Computed values

PtRhCo8 (space group P21/m, No. 11), 2:2 superlattice by r2SCAN meta-GGA => density of states within about 0.4 eV of the Fermi energy 0.891 states/eV per atom, spin polarisation in the vicinity of the Fermi level -68.54 %, highest spin magnetic moment among all atomic sites 1.932 Bohr magnetons
Y4Ru2Zn2BC (space group Pmma), 2 + 2 superlattice by HISS => calculated E_gap 0.00 eV
Mn2FeIr2CoGa2 (space group P-4m2) by HISS => calculated E_gap 0.00 eV
TaSe2 (space group R-3m, No. 166) by r²SCAN+D3(BJ) => density of states within about 0.4 eV of the Fermi energy 0.470 states/eV per atom
Ag2AlFeCl6I2 (space group P1), 1 + 1 superlattice by DD-RSH-CAM => calculated E_gap 4.60 eV
YCo2Ge (space group Cmcm, No. 63) by PBEsol+DMFT => largest lasting magnetic moment of any d shell in the paramagnetic regime 0.316 Bohr magnetons, max. d-shell μ_inst 1.457 Bohr magnetons, mass enhancement m*/m 1.487
ordered Mg0.5Zn0.5O (space group P4/mmm, No. 123), 3:3 superlattice by HSE06 hybrid DFT => cell volume per atom 9.6 Å^3/atom
SnSiO4 (space group Cmmm) by mBJ => calculated E_gap 3.82 eV
fluorite-type SnO2 by rev-vdW-DF2 => cell volume per atom 11.7 Å^3/atom; vs expt.: SnO2 (P42/mnm): volume 11.92 Å³/atom (diffraction)
zinc-blende ZnSe (space group F-43m, No. 216) by TM => electron band mass 0.11 m0; vs expt.: electron mass 0.14 m_e (zincblende, 300 K)
ZnHfO3 (space group R3c, No. 161) by optB86b-vdW+U (remark: doubtful) => harmonic mean of the directional hole effective masses 1.775 m0
SrO (space group P63/mmc) by HSE06 hybrid DFT => elastic constant C44 35.07 GPa, Poisson's ratio (Voigt–Reuss–Hill average) 0.271, longitudinal sound speed in the polycrystalline material 5.480 km s⁻¹, transverse acoustic velocity vT in polycrystalline form 3.069 km s⁻¹, elastic Debye temperature θD 396.7 K; vs expt.: SrO (Fm-3m): Poisson's ratio 0.21, longitudinal speed of sound 5.674 km/s (300 K, Hill average of single-crystal elastic constants); SrO (rock salt, Fm-3m): transverse speed of sound 3.423 km/s (single crystal, 298 K, Hill average from single-crystal constants, ultrasonic pulse), Debye temperature 438.1 K (298 K, from elastic constants, Hill average of single-crystal elastic constants, ultrasonic pulse)